First-principles data

At the HSE06 level, orthorhombic W3Ta (No. 71) (-2% biaxial strain parallel to (001)) shows a computed band gap of 0.00 eV.
At the PBEsol level, orthorhombic AlBAsSb (No. 25) shows a lowest optical phonon at the zone centre (negative if imaginary) of 66.69 cm⁻¹.
According to PBEsol, monoclinic Pb5S3Se2 (No. 12) has a bulk modulus of 57 GPa.
At the PET-OMat-S (machine-learned potential) level, orthorhombic MgGaNiRu (No. 47) shows a shear modulus (Hill average) of 76.40 GPa, a Young's modulus (Hill average) of 194.6 GPa, a Poisson's ratio (Hill average) of 0.273, a longitudinal speed of sound in a polycrystal of 5.646 km/s, a transverse speed of sound in a polycrystal of 3.153 km/s and an elastic Debye temperature of 436.7 K.
According to SevenNet-l3i5 (machine-learned potential), YCoSi (P4/nmm) has a shear modulus (Hill average) of 44.50 GPa, a Young's modulus (Hill average) of 114.3 GPa, an elastic constant C11 of 165.2 GPa, an elastic constant C12 of 63.64 GPa, an elastic constant C13 of 70.80 GPa and an elastic constant C33 of 90.66 GPa.
At the HSE06 level, trigonal Mo2W3NbC3 (No. 156) shows a computed band gap of 0.00 eV.
According to HSE06+D3, α-nitrogen (N) (under 1.5 GPa pressure) (remark: without LO-TO splitting) has a highest zone-center phonon of 2565 cm-1. When N2 (Pa-3) at ambient pressure is measured, the highest zone-centre phonon is 2328 cm⁻¹ (Raman).
According to PET-OMat-S (machine-learned potential), monoclinic BaSbAsBi (No. 8) has a bulk modulus of 25 GPa.
According to BEEF-vdW, Heusler GaCo2Hf (uniaxially strained by -3% along [111]) has a volume of 13.6 Å³/atom.
According to PET-OMat-S (machine-learned potential), tetragonal Al2Ag4TiSc (No. 123) has an elastic constant C44 of 62.03 GPa, a Poisson's ratio (Hill average) of 0.370, a longitudinal speed of sound in a polycrystal of 4.497 km/s, a transverse speed of sound in a polycrystal of 2.041 km/s and an elastic Debye temperature of 264.7 K.
At the HSE06 level, wurtzite-stannite Cu2MgSiS4 (-3.6% biaxial strain parallel to (010)) shows a computed band gap of 3.15 eV. When unstrained Cu2MgSiS4 (Pmn21) is measured, the band gap is 3.2 eV (powder, UV/Vis/NIR diffuse reflectance).
According to LDA, trigonal SnWS2Se2 (No. 164) has a density of states within about 0.2 eV of the Fermi level of 0.249 states/eV per atom.
According to PBEsol, tetragonal BiLu3O4Br4 (No. 107) has an electron effective mass of 0.46 m_e.
According to HSE06+D3(BJ), triclinic AsCl2Br (No. 1) has a volume of 31.5 Å³/atom.
At the r²SCAN level, trigonal Zn3Cd3S2Se4 (No. 156) shows a lattice constant a of 4.090 Å, a lattice constant c of 20.36 Å, a density of 5.142 g/cm³ and a mean distance to the nearest neighbour of 2.469 Å.
According to r²SCAN, CaMgPt2Al (I-4m2) has a lowest optical phonon at the zone centre (negative if imaginary) of 96.00 cm⁻¹.